Computed values

As₄Se₂S₃ (C2/c, #15) by revPBE0 -> calculated smallest direct gap 2.312 eV, median energy of the optical transitions 5.628 eV
Fe₅Pb (P4/mmm, #123), FM by PBEsol+SOC -> density of states within about 0.4 eV of the Fermi level 0.891 states/eV per atom, largest spin moment on one atom 2.555 μB, largest orbital moment on one atom, in size 0.085 μB
CdHg₂ZnTe₄ (I-4, #82), -1.6% isotropic strain within the (001) plane by r2SCAN -> volume 33.2 Å³/atom
Mn2B2Sn (Cmmm) by PBEsol -> energy of formation -0.11 eV/atom
CoPtAl₂ (P2₁, #4), +1.5% [100] uniaxial strain by r2SCAN -> density of states within about 0.2 eV of the Fermi level 0.230 states/eV per atom, spin polarisation near the Fermi level -16.56 %, largest spin moment on one atom 1.184 μB
Fe5Ge (P-3m1) by mBEEF -> net moment 2.00 μB/atom
Nb8Ti (I4/mmm) by GFN1-xTB (tight binding) (remark: doubtful: the cell isn't fully relaxed) -> volume 18.5 Å³/atom
C14H12Cl6Si2 (P-1), at 1 GPa by HSE06+D3 -> calculated band gap 5.14 eV
Hf₃Sn (Cmcm, #63) by vdW-DF3-opt1 -> calculated band gap 0.00 eV
VNi (Amm2, #38) by r²SCAN+rVV10 -> volume 11.6 Å³/atom
AgIn₅ (Cmmm, #65), -1.6% isotropic strain within the (100) plane by vdW-DF-cx -> density of states within about 0.2 eV of the Fermi level 0.436 states/eV per atom
Cr₂NbWN₄ (P3m1, #156) by HSE06 -> calculated band gap 0.00 eV
Hf2SnSe6 (C2/m) by SOGGA -> calculated band gap 0.28 eV
K2CeAg2S4 (C2/m), -1.5% uniaxial strain along [001] by HSE06 -> calculated smallest direct gap 1.687 eV
WTa₂S₄Se₂ (P-6m2, #187) by HSE06+D3(BJ) -> density of states within about 0.2 eV of the Fermi level 0.434 states/eV per atom
La₄Al₂O (I4/mmm, #139), shear strain of +1.2% between the [110] and [001] directions by HISS -> calculated band gap 0.00 eV
Ta2AuAl (I4/mmm) by PET-MAD-S 1.6 (machine-learned potential) -> energy of formation -0.26 eV/atom
C10H2I2O2S2 (P21/c) by MS-PBEl -> hole mass (harmonic mean over directions) 1.505 m_e
LaTlSeTe (R3m, #160) by AM05 -> lowest optical phonon at the zone centre (negative if imaginary) 45.50 cm⁻¹
Ba₂TiSnO₆ (Fm-3m, #225), -0.75% isotropic strain within the (001) plane by WC -> calculated band gap 3.06 eV
C9H7N5 (P-1), at 1.5 GPa by evGW0@PBEsol -> calculated smallest direct gap 6.164 eV
BaTiSe₃ (barium titanium selenide) (P3m1, #156) by PBEsol (remark: doubtful) -> mean electronic relative permittivity 15.68, long-wavelength refractive index (mean over directions) 3.959; vs expt.: BaTiSe3 (P31c): refractive index = 4.1 (along c, polarised FTIR with ellipsometry)
Ba₂SrIn₃Ge₃H₃ (R3, #146), cell parameters taken from Ba₂SrIn₃Sn₃H₃ by HSE06 -> onset of strong absorption (10 per μm) 1.279 eV, reflectance at 589 nm 45.47 %, refractive index at 589 nm 4.694, extinction coefficient at 589 nm 1.419, refractive index at 193 nm 0.804, extinction coefficient at 193 nm 1.706
UAu₂ (Cmmm, #65) by rev-vdW-DF2 -> net moment 0.00 μB/atom